Computed values

According to r2SCAN, MgZrCo in Cmcm has a cell length a of 3.163 Å, a length of lattice vector b of 17.37 Å, a cell length c of 4.014 Å, a calculated density of 5.254 g/cm^3, a mean nearest-neighbor separation of 2.600 Å and a separation of the closest pair of atoms of 2.600 Å.
At the HISS level, the (010) surface of W2Mo2Co in Cm (4.7 Å film) (remark: doubtful: it includes the strain energy of another functional's geometry) shows an E$_{surf}$ of 3.57 J m⁻².
According to HSEsol, hafnium titanium nickel silicide (Hf$_2$TiNi$_4$Si$_4$) in Immm, #71 has an electronic density of states near the Fermi level (within about 0.4 eV) of 0.242 states/eV per atom.
At the r2SCAN level, a neutral Mn-on-Ni antisite (MnNi) in MnPd$_9$Ni$_2$ intermetallic in P4/mmm, #123 (48-atom cell) shows an electronic density of states near the Fermi level (within about 0.4 eV) of 0.956 states/eV per atom, an electron spin polarization in an energy window around E$_F$ of -45.12 %, a total spin magnetic moment of the cell of 39.19 μB and a highest spin magnetic moment among all atomic sites of 4.236 μB.
At the PBEsol level, a (100) slab of Y$_3$AsS$_2$ in Immm, #71 (7.9 Å film) shows a work function of 3.08 eV.
At the r2SCAN-L level, Ni substituting for Pt in Pt3In8Ga in Pm-3m (1 in 6) (remark: doubtful: it includes the strain energy of another functional's geometry) shows a ΔE$_{sub}$ of 1.15 eV.
At the PBEsol level, vanadium on the Pt site (next to 3 Se and 3 Te) in a sheet of Pt$_3$Se$_4$Te$_2$ (1 in 9) (remark: doubtful) shows an ionization potential of 4.71 eV.
According to PBEsol, a neutral Zn interstitial in PdNiZn5 in P4/mmm (28-atom cell, from the pure elements) has an E$_f$ of -0.65 eV.
According to SCAN+rVV10, a (010) slab of Y$_2$PdAuAl$_4$ intermetallic in Amm2, #38 (6.5 Å film) has a work function of 4.17 eV.
According to r2SCAN, a (11-20) slab of Ti$_2$PtNiAl$_2$ intermetallic in P-6m2, #187 (6.5 Å film) has an E$_{surf}$ of 2.06 J m⁻².
At the LDA level, a (001) slab of PbVO$_3$Cl in Pnma, #62 (10.7 Å film) shows a calculated lowest direct bandgap of 1.840 eV. In the lab, bulk PbVO3Cl (Pnma) shows a band gap of 2.25 eV (powder, diffuse reflectance).
According to r2SCAN, the (110) surface of half-Heusler ZrPdGe in F-43m (4.3 Å film) has an EA of 3.68 eV.
According to r2SCAN, S on the O site (SO) (site 1 of 6) in lanthanum lutetium oxide (La$_3$LuO$_6$) in Pm, #6 (1 in 18) (remark: doubtful: two programs disagree under PBEsol) has a ΔE$_{sub}$ of 2.51 eV.
At the HSE12 level, a (100) slab of hafnium nickel zinc nitride (Hf$_2$NiZnN) in P4/nmm, #129 (10.2 Å film) (remark: doubtful: it includes the strain energy of another functional's geometry) shows an E$_{surf}$ of 1.66 J m⁻².
At the PBEsol level, Li2UBr6 in C2/m shows a heat of formation of -1.49 eV per atom.
At the HSE06 level, a neutral Ga vacancy in In3GaP4 in Pmm2 (32-atom cell) shows a calculated widest DOS gap near the Fermi level E$_F$ of 1.028 eV, a calculated gap between the highest occupied and lowest unoccupied levels of 0.000 eV, a total spin magnetic moment of the cell of 1 μB and a highest spin magnetic moment among all atomic sites of 0.204 μB. In the lab, In0.75Ga0.25P (P63mc) shows a band gap of 1.6 eV (nanostructure, 10 K, photoluminescence assigned to band-to-band emission).
At the SevenNet-l3i5 (machine-learned potential) level, Sb on the Ta site (SbTa) (site 1 of 2) in tantalum tungsten molybdenum sulfide (Ta$_2$WMoS$_8$) in P3m1, #156 (1 in 6) (remark: doubtful: it includes the strain energy of another functional's geometry) shows a ΔE$_{sub}$ of 3.98 eV.
According to PBEsol, the (001) surface of Mg8Ga in I4/mmm (6.6 Å film) has an E$_{surf}$ of 0.80 J m⁻².
According to PET-OMAD-S (machine-learned potential), ScZr7 in Immm has a compression modulus of 81 GPa.
At the LDA level, a (11-20) slab of Ca$_4$Ag$_2$InGa intermetallic in R-3m, #166 (5.2 Å film) (remark: doubtful) shows an electronic density of states near the Fermi level (within about 0.2 eV) of 0.733 states/eV per atom.
According to HSE06, a neutral Cd-on-Te antisite (CdTe) (site 4 of 6) in ordered CdSe$_{0.25}$Te$_{0.75}$ in Pm, #6 (32-atom cell, from the pure elements) (remark: doubtful: it includes the strain energy of another functional's geometry) has an E$_f$ of 3.18 eV.
According to PBEsol, cesium potassium silver fluoride (CsKAg$_2$F$_6$) in I422, #97 has a calculated density of 5.013 g/cm^3, a mean nearest-neighbor separation of 2.320 Å, an average distance d$_{avg}$ from Cs to the 12 nearest atoms of 3.086 Å and an average distance d$_{avg}$ from K to the 12 nearest atoms of 3.086 Å.
At the HSE12 level, a nanosheet of NaAlP$_2$Se$_6$ in C2, #5 (1 layer) (remark: doubtful: differences from other cells or methods may come from unequal k-meshes, smearings or other settings) shows a calculated lowest direct bandgap of 3.601 eV.
According to HISS, a nanosheet of indium aluminum sulfide (InAlS$_3$) has a calculated widest DOS gap near the Fermi level E$_F$ of 3.730 eV and a calculated gap between the highest occupied and lowest unoccupied levels of 3.730 eV.